First-principles data

According to DFT (PBEsol), Cs2Au2Zr2PN3 [Fmm2] has a V/N of 26.3 A^3/atom.

At the PW91 level, GaB2N2P [Cm] (remark: doubtful: it includes the strain energy of another functional's geometry) shows an E_f of -0.45 eV/atom.

In the lab, unstrained K3CO3F (R-3c) shows a = 7.418, c = 16.392 Å. At the DFT (PBE) level, K3CO3F [R-3c] ((10-10) biaxial strain, ε = -2%) shows a c-axis length of 16.10 Å, a density of 2.452 g/cm3, a mean nearest-neighbour (NN) spacing of 1.958 Å, a shortest C nearest-neighbour distance of 1.303 Å, a longest C–X distance (X = first-shell neighbor) of 1.303 Å and an out-of-plane strain normal to (10-10) of 1.867 %.

At the SevenNet-l3i5 (machine-learned potential) level, SnGe [Pmma] shows a ΘD (elastic) of 176.8 K.

In experiments on Ni3Fe (phase not stated) at ambient pressure, the ordered moment is 2.97 μB (for Fe, ordered alloy, order about 0.9 assumed, neutron diffraction). According to DFT (PBEsol), Ni3Fe [R-3m] (9 GPa) has an electronic density of states near the Fermi level (within about 0.2 eV) of 1.216 states/eV per atom, a mean magnitude of the group velocity on the Fermi surface of 2.715 10⁵ m/s, an electron spin polarization in an energy window around EF of -57.02 % and a highest spin moment of any atom of 2.241 Bohr magnetons.

According to MS2, GaAl7As4Sb4 [Cm] has a hole effective mass (harmonic mean over directions) of 0.257 m_0.

At the DFT (PBE) level, Co3O4 [Fd-3m] (remark: not the ground state) shows a net magnetic moment μ of 0.43 μB per atom.

When NaSb (P21/c) is measured, a = 6.8, b = 6.34, c = 12.48 Å (experimental cell quoted from Crystal Structures 1, on the paper's own axes) and the density is 4.03 g/cm³ (X-ray). At the DFT (r2SCAN) level, NaSb [P21/c] shows a unit-cell parameter a of 6.791 Å, a b lattice parameter of 6.336 Å, a c-axis length of 12.48 Å, a density of 4.029 g/cm3, a mean nearest-neighbour (NN) spacing of 3.048 Å and an angle β between the conventional lattice vectors a and c of 117.3 deg.